Simulation summary

Within DFT-LDA, Sc2ZnAl3 (R-3m) (+1.5% biaxial strain parallel to (0001)) is found to have a volume of 17.0 Å3/atom.
Within HSE, zinc gallium selenide (ZnGa2Se4) (P-42m) is found to have a volume of 24.2 Å3/atom.
Hg4CdSe2Te3 (Imm2) (-1% biaxial strain in the (010) plane) was studied in PET-OMat-S (machine-learned potential), where its volume equals 33.8 Å3/atom.
Within DFT-LDA, K2AlH5 (P4/mmm) is found to have a volume of 13.7 Å3/atom.
Within PET-OMAD-S (machine-learned potential), cadmium germanium arsenide (CdGeAs2) (P-4m2) is found to have a volume of 25.2 Å3/atom.
Ga4N3As (P3m1) was studied in GFN1-xTB (tight binding), where its volume equals 15.7 Å3/atom.
CaMn2P2 (P-3m1) ([0001] axis strained uniaxially by -1.5%) was studied in GGA-PBEsol, where its volume equals 15.9 Å3/atom.
Within r²SCAN+D3(BJ)-ATM, iridium pernitride (IrN2) (P21/c) (-1.2% biaxial strain parallel to (010)) is found to have a volume of 8.9 Å3/atom.
AgZrTa (Cmme) was studied in GGA-PBEsol, where its volume equals 18.7 Å3/atom.
barium disilicide (BaSi2) (P6/mmm) ([11-20] axis strained uniaxially by -0.5%) was studied in r²SCAN, where its volume equals 25.0 Å3/atom. Experimentally, unstrained BaSi2 (P6/mmm) has a volume of 26.87 Å³/atom (diffraction).
ScAlN2 (P-4m2) (-1% biaxial strain in the (001) plane) was studied in SCAN, where its volume equals 12.3 Å3/atom.
Within rMS-RPBEl, MgAgS2O6 (C2/m) is found to have a volume of 14.3 Å3/atom.